DFT results

* HfZr3O8 (P-4m2), +2.25% biaxial strain in the (100) plane: PBE mean atomic volume 11.8 Å³/atom
* ordered Mg$_{0.5}$Zn$_{0.5}$SnO$_{2}$ (#44), 3 GPa: r2SCAN+rVV10 mean atomic volume 15.2 Å³/atom
* ordered Ga$_{0.5}$Al$_{0.5}$Sb (#115): PBE mean atomic volume 30.5 Å³/atom
* MnP-type platinum monosilicide, +3% axial strain in the [100] direction: PBE mean atomic volume 15.5 Å³/atom [experiment: unstrained PtSi (Pnma): volume 14.95 Å³/atom (diffraction)]
* Cr4C3N (Pm-3m): r2SCAN (remark: not the ground state; doubtful) mean atomic volume 8.9 Å³/atom
* cubic Tl₃CeF₆ (Fm3̄m, #225): SevenNet-l3i5 (machine-learned potential) mean atomic volume 23.7 Å³/atom
* HfWN$_{2}$ (#123): PBE mean atomic volume 10.9 Å³/atom
* HgZnSe2 (R3m), +2.4% biaxial strain in the (11-20) plane: LDA mean atomic volume 25.4 Å³/atom